First-principles data

[PET-OMAD-S (machine-learned potential)] ScTaCdAs (Pmmn): V/N = 20.0 A^3/atom
[PBE] In4Al2N3P3 (Cm): V/N = 18.8 A^3/atom
[PBE] PbTiO2S (P4/mmm): V/N = 15.7 A^3/atom
[PBE] LuGaYN3 (Imm2), at 9 GPa: V/N = 12.2 A^3/atom
[PBEsol] Pb3S2Se (P-3m1): V/N = 26.6 A^3/atom
[BLYP] hafnium titanate (I41md), at p = 15 GPa: V/N = 11.2 A^3/atom
[GFN1-xTB (tight binding)] delta-titanium(III) nitride: V/N = 9.2 A^3/atom; vs lab value: volume = 9.51 Å³/atom (diffraction)
[r2SCAN] SnSiGe (Cm), ε_biax = +0.8% in the (100) plane: V/N = 25.8 A^3/atom
[r2SCAN] Si2CGe (Cm), [100] axis strained uniaxially by +2%: V/N = 14.8 A^3/atom
[LDA] Co2P (Fm-3m): V/N = 10.9 A^3/atom; vs lab value: Co2P (Pnma): volume = 10.92 Å³/atom (diffraction)
[PBEsol] La-123 (LaBCO): V/N = 13.6 A^3/atom
[rev-vdW-DF2] HfZrNbN3 (Imm2), ε_biax = -0.8% in the (001) plane: V/N = 11.3 A^3/atom